Within PET-MAD-S 1.6 (machine-learned potential), Ti3W3Al2C4 in P-3m1 is found to have a bulk modulus of 187 GPa.
Within rVV10, In4TeSeS2 in P3m1 is found to have a bulk modulus of 29 GPa.
Within spline MEAM (force field), open-framework Si (Si24) is found to have a bulk modulus of 112 GPa. In experiments on it, the bulk modulus is 91 GPa (powder, synchrotron X-ray diffraction in a diamond anvil cell).
cubic perovskite PbZrO3 was studied in DFT-PBE, where its bulk modulus equals 157 GPa. In the lab, PbZrO3 (orthorhombic (I), Pbam) shows a bulk modulus of 154 GPa (Birch-Murnaghan fit with K' fixed at 4, high-pressure X-ray diffraction).
Within DFT-PBE, Ta2SiGe in Pmmm is found to have a bulk modulus of 171 GPa.
Li2PtCd in F-43m was studied in DFT-PBE, where its bulk modulus equals 66 GPa.
Within MACE-MPA-0+D3(BJ) (machine-learned potential), B1 BaSe is found to have a bulk modulus of 44 GPa. Experimentally, it has a bulk modulus of 36 GPa (rock-salt).
LaIn2Sn in P4/mmm (fixed LaSnPb2 cell) was studied in DFT-PBE, where its bulk modulus equals 36 GPa.
Within SevenNet-0 (machine-learned potential), Li2SnMoO6 in R-3 is found to have a bulk modulus of 121 GPa.
YOH in Fddd was studied in MACE-MPA-0 (machine-learned potential), where its bulk modulus equals 106 GPa.
Within SevenNet-0 (machine-learned potential), ScTi6Sn6 in P6/mmm is found to have a bulk modulus of 85 GPa.
In2Ga3AlP6 in P3m1 (fixed In2Ga3AlAs6 cell) was studied in SevenNet-l3i5 (machine-learned potential), where its bulk modulus equals 40 GPa.
Within SevenNet-0 (machine-learned potential), Sc6GaN7 in C2/m is found to have a bulk modulus of 200 GPa.
Within DFT-PBEsol, cubic BaPbO3 in Pm-3m is found to have a bulk modulus of 113 GPa.
Within PET-OMat-S (machine-learned potential), Zn2SnGeN4 in Pc is found to have a bulk modulus of 142 GPa.
antiperovskite MgCNi3 was studied in DFT (LDA), where its bulk modulus equals 212 GPa. As measured, MgCNi3 (Pm-3m) has a bulk modulus of 156.9 GPa (powder, synchrotron XRD in a diamond anvil cell to 32 GPa).